## ZrCu2SSeTe (space group C2/m), (001) surface plane, 21.1 Å slab
HSEsol results
calculated minimum direct energy gap: 0.955 eV

## Ga4InP2Sb3 (space group R3m), (11-20) surface plane, 8.4 Å slab
HSE06 results
calculated minimum direct energy gap: 1.658 eV

## KBrF6 (space group R-3m), (11-20) surface, 7.7 Å film
r²SCAN results
calculated minimum direct energy gap: 4.148 eV

## WTi2CaO8 (space group C2/m), (100) surface plane, 3.5 Å slab
r²SCAN results
calculated minimum direct energy gap: 0.772 eV

## Cd2BeMgTe4 (space group Cm), (010) surface plane, 11.0 Å slab
HSE06 results
calculated minimum direct energy gap: 2.596 eV

## HgZn2SSe2 (space group Imm2), (010) surface, 6.1 Å film
HSE06 results
calculated minimum direct energy gap: 2.055 eV

## α-tellurium(IV) oxide, (100) surface plane, 12.1 Å slab
r²SCAN results
calculated minimum direct energy gap: 3.448 eV
experimental value: bulk TeO2 (alpha-TeO2 (paratellurite), P41212): smallest direct gap = 3.79 eV (powder, diffuse reflectance spectroscopy)

## SnZnAsSb (space group Cc)
HISS+SOC results
calculated minimum direct energy gap: 0.591 eV
hole eff. mass (directional harmonic avg.): 0.076 m_0